According to PBEsol, Sb3Te2 (R-3m) has a mean atomic volume of 30.3 Å3/atom.
At the r2SCAN level, monoclinic Na4Cd4P2BiSb (Pm) shows a mean atomic volume of 25.1 Å3/atom.
According to r2SCAN, C14 Cr2Nb has a mean atomic volume of 13.7 Å3/atom. As measured, Cr2Nb (Fd-3m) has a volume of 14.13 Å³/atom (diffraction).
At the PET-OMAD-S (machine-learned potential) level, monoclinic Sn2SiSe2S2 (Cm) shows a mean atomic volume of 27.1 Å3/atom.
At the MS2 level, InAl3P3As (Pm) shows a mean atomic volume of 22.3 Å3/atom.
At the PBEsol level, monoclinic BiTl5Se4 (C2/m) shows a mean atomic volume of 30.1 Å3/atom.
According to MACE-MPA-0 (machine-learned potential), monoclinic IrTaO4 (C2/m) has a mean atomic volume of 13.6 Å3/atom.
According to PBEsol, orthorhombic Li12As2BiP (Imm2) has a mean atomic volume of 16.5 Å3/atom.
At the r2SCAN level, tetragonal TiZrGe (I4/mmm) shows a mean atomic volume of 18.1 Å3/atom.
At the PET-OMat-S (machine-learned potential) level, SrCuGaN (P4/nmm) shows a mean atomic volume of 17.7 Å3/atom.
According to HSE06, orthorhombic Al3PdCa2SrGe2 (Amm2) has a mean atomic volume of 21.3 Å3/atom.
At the PBEsol level, Ta3Pt5 (Cmmm) shows a mean atomic volume of 15.7 Å3/atom.
At the PBEsol level, α-PbO2 (Pbcn) shows a mean atomic volume of 13.7 Å3/atom. Measurements on it find a volume of 13.49 Å³/atom (diffraction).
At the HSE06 level, monoclinic Ga2Nb3Ta3N2 (Cm) shows a mean atomic volume of 14.3 Å3/atom.
According to r²SCAN+SOC, tetragonal gallium monoxide (P41212) has a mean atomic volume of 16.0 Å3/atom.
According to PET-OMat-S (machine-learned potential), trigonal CuCoRhIr (P3m1) has a mean atomic volume of 13.1 Å3/atom.
At the PBEsol level, trigonal PbAl2La2Ge3 (P3m1) shows a mean atomic volume of 24.3 Å3/atom.
According to r2SCAN, cubic RuCa2H6 (Fm-3m) has a mean atomic volume of 10.3 Å3/atom.
At the EAM (force field) level, monoclinic AlAgCu2Ni (Pm) shows a mean atomic volume of 14.0 Å3/atom.
According to PBEsol, spinel Rh2FeS4 has a mean atomic volume of 15.4 Å3/atom.
At the rVV10 level, rhombohedral tin sesquiselenide (R-3m) shows a mean atomic volume of 27.1 Å3/atom.
According to HISS, cubic TiZrHf6N2 (Fm-3m) has a mean atomic volume of 18.0 Å3/atom.
According to HSE06, trigonal BiCaSbO6 (P312) has a mean atomic volume of 14.1 Å3/atom.
According to MEAM (force field), hcp palladium has a mean atomic volume of 14.7 Å3/atom. Experimentally, Pd (Fm-3m) has a volume of 14.75 Å³/atom (diffraction).